cubic Cu2Ti in Fd-3m, No. 227 | HSEsol | density of states N(E) averaged over approximately E_F ± 0.2 eV 0.444 states/eV per atom | electron spin polarization in an energy window around E_F -6.85 % | maximum local spin moment 1.674 μB
monoclinic BiSbTe3 in Cm, No. 8 | LDA | volume per atom 32.8 Å³ per atom
CoSnCl5F in P1 | r²SCAN (remark: without LO-TO splitting) | top zone-centre optical mode 411 cm^-1
tetragonal Ga2CdHf in P4/mmm, No. 123 | HSE06 | heat of formation -0.29 eV atom⁻¹
SnNb2O6 in C2/c, -4.5% biaxial strain in the (001) plane, other dimensions held | r²SCAN | lowest zone-center optical phonon frequency (negative if imaginary) 75.02 cm^-1 | average ε_∞ 6.729 | zero-frequency electronic refractive index (directional average) 2.594
Pb5S4Te in P3m1 | MACE-MPA-0 (machine-learned potential) (remark: without LO-TO splitting) | top zone-centre optical mode 249 cm^-1
monoclinic Li3PTeSe3 in Cm, No. 8 | r²SCAN | m_e* 1.09 m_e
monoclinic PtMg2 in C2/c, No. 15 | PET-OMAD-S (machine-learned potential) (remark: without LO-TO splitting) | top zone-centre optical mode 374 cm^-1
Mg2Cd3HgSe6 in P3m1 | r²SCAN | lowest zone-center optical phonon frequency (negative if imaginary) 18.42 cm^-1 | mean κ_lat (T = 300 K) 2.348 W/m·K | phonon thermal conductivity κ_ph in the plane normal to c at room temperature 2.953 W/m·K | mean κ_lat of the monoisotopic crystal at room temperature 2.403 W/m·K
trigonal Bi2TiZr3Sb2 in P3m1, No. 156 | LDA | density of states N(E) averaged over approximately E_F ± 0.2 eV 0.408 states/eV per atom
orthorhombic SnGe in Pmma, No. 51 | WC | density of states N(E) averaged over approximately E_F ± 0.2 eV 0.106 states/eV per atom
trigonal ZrPtSe3Te in P3m1, No. 156, with the lattice vectors of HfZrSe3Te | vdW-DF3-opt2 | computed band gap E_g 0.00 eV
tetragonal Mn3Nb2Sc in P4/mmm, No. 123, at p = 4 GPa | r²SCAN (remark: doubtful: the cells may be in different spin or electronic states, so their differences needn't come from the stated change) | unit-cell parameter a 3.213 Å | cell parameter along the c axis 9.552 Å | density ρ 6.660 g/cm3 | average nearest-neighbor distance 2.698 Å | minimum distance from Nb to its nearest neighbors 2.613 Å | longest center-to-vertex distance in the Nb coordination polyhedron 2.755 Å
monoclinic Ga2Na2O2SSe in Pm, No. 6, biaxially strained by +1% in the (001) plane | HSE06 | computed minimum vertical band gap 3.588 eV
tetragonal AuRb3I2 in I4/mmm, No. 139 | PET-OMat-S (machine-learned potential) | volume per atom 50.5 Å³ per atom
trigonal OsCaBaO6 in P3, No. 143 | r²SCAN (remark: doubtful: two programs disagree under PBEsol) | average ε_∞ 6.099 | zero-frequency electronic refractive index (directional average) 2.470
BaGa2Ge2 in I4/mmm | PET-OMat-S (machine-learned potential) (remark: without LO-TO splitting) | top zone-centre optical mode 168 cm^-1
Cd2Zn2STe2Se in Pm | r2SCAN+SOC | volume per atom 27.8 Å³ per atom
tetragonal K2RbNaOI2 in I4mm, No. 107 | PBEsol (remark: without LO-TO splitting) | top zone-centre optical mode 340 cm^-1
rhombohedral Mg2SeTe in R-3m, No. 166, [1-100] axis strained uniaxially by -0.5% | r²SCAN | lowest zone-center optical phonon frequency (negative if imaginary) 77.65 cm^-1 | phonon thermal conductivity κ_ph in the plane normal to c at room temperature 2.462 W/m·K | lattice thermal conductivity in the c direction at room temperature 2.829 W/m·K
SrAgBi in P63/mmc | r²SCAN | lowest zone-center optical phonon frequency (negative if imaginary) 11.33 cm^-1
cubic CaF2 | r2SCAN+D4 | volume per atom 13.3 Å³ per atom; vs experiment: volume 13.59 Å³/atom (diffraction)
tetragonal ZnNi3Ag2 in P4/mmm, No. 123 | PBEsol | compression modulus 165 GPa
NaTbO2 in I41/amd, +1% biaxial strain in the (001) plane, other dimensions held | LDA (VWN) | maximum local spin moment 5.885 μB
monoclinic Al2ScYN4 in C2/m, No. 12 | PBEsol | computed minimum vertical band gap 1.597 eV
cubic RhZrAs in F-43m, No. 216 | M08-HX | computed minimum vertical band gap 4.267 eV
orthorhombic FeMn in Cmmm, No. 65 | r²SCAN (remark: doubtful; without LO-TO splitting) | top zone-centre optical mode 276 cm^-1
cubic NiMn3 in Pm-3m, No. 221 | PBEsol (remark: doubtful; without LO-TO splitting) | top zone-centre optical mode 266 cm^-1
tetragonal Co2AgBO4 in I-42m, No. 121 | TASK (remark: not the ground state) | total magnetic moment per atom 0.75 μ_B/atom
orthorhombic SnAu2Cu2Sc in Imm2, No. 44 | optB88-vdW | heat of formation -0.26 eV atom⁻¹
B2PAs in Pmc21, +2.4% biaxial strain in the (001) plane | GFN1-xTB (tight binding) | volume per atom 13.1 Å³ per atom
Cu2SiTe3 in Cmc21 | HSE06 | computed minimum vertical band gap 1.423 eV